Compound & Symmetry & System & Functional & Remark & Result & lab value \\
\hline
cubic V$_3$Si & - & under uniaxial strain of +0.8% in the [111] direction & DFT-PBEsol & - & softest optical mode frequency at q = 0 (negative if unstable) 113.3 1/cm & - \\
Mg$_2$Ta$_2$O$_7$ & C2/m, monoclinic & - & DFT-r2SCAN & - & conduction-band effective mass 1.86 m₀ & - \\
Ba$_2$Au & P$\bar{3}$m1, trigonal & +1.5% shear, axes [11$\bar{2}$0] and [0001] & vdW-DF2 & - & softest optical mode frequency at q = 0 (negative if unstable) 56.27 1/cm & - \\
Li$_2$Zn & Cmcm, orthorhombic & - & DFT-HSE06 & - & mean atomic volume 16.1 Å3/atom & - \\
CsRbV2N4 & F-43m & - & DFT (LDA) & doubtful & directional harmonic mean hole mass ⟨1/m$_h$*⟩⁻¹ 0.253 m₀ & - \\
MgCuInTe3 & Cm & - & DFT-PBEsol & - & enthalpy of formation -0.40 eV per atom & - \\
As$_2$OSe$_2$ & C2/m, monoclinic & - & rVV10 & - & softest optical mode frequency at q = 0 (negative if unstable) -213.4 1/cm & - \\
Zr2PdSb3 & P-4m2 & - & DFT-r2SCAN & - & density 8.031 g/cm3; avg. NN distance r$_{NN}$ 2.914 Å; cell length a 3.955 Å; lattice parameter c 8.648 Å; mean distance between the zirconium site and the 9 closest atoms 3.003 Å & - \\
AuAlTe$_2$ & I$\bar{4}$2d, tetragonal & - & DFT-r2SCAN & - & density 6.627 g/cm3; avg. NN distance r$_{NN}$ 2.668 Å; cell length a 6.264 Å; lattice parameter c 12.24 Å; mean distance between the aluminum site and the 4 closest atoms 2.643 Å & - \\
wurtzite CdS & P6$_3$mc, hexagonal & uniaxially strained by +1.5% along [1$\bar{1}$00], zero transverse strain & SCAN0 & - & calculated electronic band gap 2.96 eV & unstrained CdS (P63mc): band gap 2.42 eV \\
Ba$_2$InO$_3$F & P4/nmm, tetragonal & +1% (001) biaxial strain & DFT-r2SCAN & - & cell length a 4.220 Å; lattice parameter c 13.79 Å; density 6.173 g/cm3; avg. NN distance r$_{NN}$ 2.334 Å; shortest F–neighbor distance in the first coordination shell 2.618 Å; maximum distance from F to its first-shell neighbors 3.109 Å & - \\
Au$_2$AlAsS$_4$ & P1, triclinic & - & DFT-r2SCAN & doubtful: it relaxed to a cell whose proportions differ from the given one's by over 8% & G$_{VRH}$ 9.50 GPa; modulus of elasticity (Hill average) 24.66 GPa; highest zone-center phonon frequency of the computed cell 488.7 1/cm; Poisson's ratio (Hill) 0.299; longitudinal wave speed c$_L$ in a polycrystal 2.526 km s⁻¹; polycrystalline transverse sound velocity 1.353 km s⁻¹ & - \\